Simulation summary

formula; case; experimental value; theory; volume [Å3/atom]
B1 barium sulphide; +0.5% equibiaxial strain in (001); unstrained BaS (Fm-3m): volume 32.58 Å³/atom (diffraction); WC; 32.3